First-principles data

Formula	Space group	System	expt.	Method	Result
Hg₂MgSTe₂	Cm, monoclinic	-	-	HISS+SOC	calculated minimum vertical band gap 1.012 eV
divanadium pentoxide	P-1, triclinic	-2% uniaxial strain along [100]	unstrained V2O5 (Pmmn): smallest direct gap 2.3 eV (powder, diffuse reflectance)	optB88-vdW	calculated minimum vertical band gap 1.772 eV
CdAlSbTe	R3m, rhombohedral	-	-	DD-RSH-CAM	calculated minimum vertical band gap 1.727 eV
TiZrPtSe6	P312	-	-	HSE	calculated minimum vertical band gap 1.235 eV
YScGe₂O₇	C2, monoclinic	-	-	r2SCAN50	calculated minimum vertical band gap 9.415 eV
Zn4InGaO7	P63/mmc	+2.4% biaxial strain in the (0001) plane	-	DD-r2SCANH	calculated minimum vertical band gap 3.649 eV
YSc₂AlN₄	Cmmm, orthorhombic	+3.6% biaxial strain in the (010) plane	-	r²SCAN	calculated minimum vertical band gap 0.678 eV
NiPtAg₂O₄	P2/m, monoclinic	-3% uniaxial strain along [010]	-	HSE	calculated minimum vertical band gap 2.183 eV; strain energy per atom 9.256 meV atom⁻¹; axial stress under uniaxial loading (tensile positive) -7.744 GPa
Sc2InGa3N6	P-3m1	on the lattice of Sc2InAl3N6	-	r2SCANh	calculated minimum vertical band gap 2.905 eV
Sn₄GeS₄Se₆	P3m1, trigonal	-	-	r2SCAN0	calculated minimum vertical band gap 1.991 eV
InGa₃N₄	Amm2, orthorhombic	+2% biaxial strain in the (001) plane, other dimensions held	InGa3N4 (alloy, P63mc): band gap 2.55 eV (film, 105 nm, 295 K, optical transmission)	HSE	calculated minimum vertical band gap 1.762 eV
Al2O3	Pbcn	-	Al2O3 (α (sapphire), R-3c): band gap 8.8 eV	DD-r2SCANH	calculated minimum vertical band gap 9.460 eV